When NiAl₃ (I4/mmm, no. 139) is calculated with SCAN, the density of states within about 0.2 eV of the Fermi level is 0.485 states/eV per atom and the mean Fermi velocity is 6.870 10⁵ m/s.
When cubic BaZrO₃ (pressure: 5 GPa) is calculated with BLYP (remark: without LO-TO splitting), the highest zone-center phonon frequency is 494 cm⁻¹. Experimentally, BaZrO3 (cubic perovskite, Pm-3m) at ambient pressure has a highest zone-centre phonon of 516 cm⁻¹ (single crystal, infrared reflectivity with Kramers-Kronig analysis).